First-principles data

crystal & symmetry & system & functional & volume [Å³ per atom] & experimental value \\
\hline
NaLiTa$_{2}$O$_{6}$ & R3 & - & SevenNet-l3i5 (machine-learned potential) & 11.7 & - \\
Ti$_{2}$CoNiSi$_{2}$ & Amm2 & (010) in-plane biaxial strain of -3% & GGA-PBEsol & 12.2 & - \\
MnSe & R$\bar{3}$m & - & r²SCAN & 19.9 & MnSe (P63mc): volume = 24.70 Å³/atom (diffraction) \\
PbTiO3 & R3m & - & GGA-PBE & 12.9 & PbTiO3 (P4mm): volume = 12.68 Å³/atom (298 K, diffraction) \\
Ca2NBr & R-3m & +1.5% biaxial strain in the (0001) plane & SevenNet-0 (machine-learned potential) & 21.2 & - \\
Al$_{2}$NP & P3m1 & uniaxial [1$\bar{1}$00] strain of -2.4% & PW91 & 15.3 & - \\
CoNi$_{3}$Ge$_{2}$Si$_{2}$ & Pm & uniaxial [001] strain of +1.5% & r²SCAN & 12.5 & - \\
TiO2-II & Pbcn & -0.75% biaxial strain in the (100) plane & MACE-MPA-0 (machine-learned potential) & 10.5 & unstrained TiO2 (P42/mnm): volume = 10.40 Å³/atom (diffraction) \\
SnSiNSb & P3m1 & at 6 gigapascals & LDA & 20.8 & - \\
GeTiO$_{4}$ & P6$_{3}$mc & - & GGA-PBEsol & 22.6 & - \\
M-YTaO$_{4}$ & - & - & MACE-MPA-0+D3(BJ) (machine-learned potential) & 12.4 & YTaO4 (P2/c): volume = 12.25 Å³/atom (diffraction) \\
Cd$_{2}$Bi$_{2}$Te$_{5}$ & P$\bar{3}$m1 & - & rev-vdW-DF2 & 33.8 & - \\